Compound & Symmetry & System & Theory & Result & experiment \\
\hline
MgO & Fm-3m & - & optB86b-vdW & average volume per atom 9.4 Å3/atom & volume 9.34 Å³/atom (diffraction) \\
LiMgO4P & Pnma & - & RPBE & heat of formation -2.38 eV per atom & - \\
laurite (RuS2) & - & - & RPBE & heat of formation -0.42 eV per atom & formation enthalpy -49.2 kcal/mol (298 K) \\
hexagonal AlCe3 & - & - & r2SCAN+rVV10 & spin moment of cerium 0.73 μB & - \\
NaCl-type INa & - & - & r2SCAN+rVV10 & average volume per atom 32.7 Å3/atom & volume 33.90 Å³/atom (diffraction) \\
NaAsSe2 & Pbca & on the r2SCAN+rVV10 structure & HSE06 with spin-orbit coupling & calculated E_g 1.62 eV & NaAsSe2 (Pc): band gap 1.75 eV (powder, optical absorption edge) \\
CsCl-type CoHf & - & - & DFT (PBEsol) & heat of formation -0.39 eV per atom & formation enthalpy -85.7 kJ/mol (by direct synthesis calorimetry) \\
CsSe3YZn & Cmcm & - & HSE06+D3 & a 4.081 angstrom; b-axis lattice constant 15.504 angstrom; unit cell dimension c 10.789 angstrom & a = 4.141, b = 15.815, c = 10.928 Å (153 K, diffraction, on the paper's own axes) \\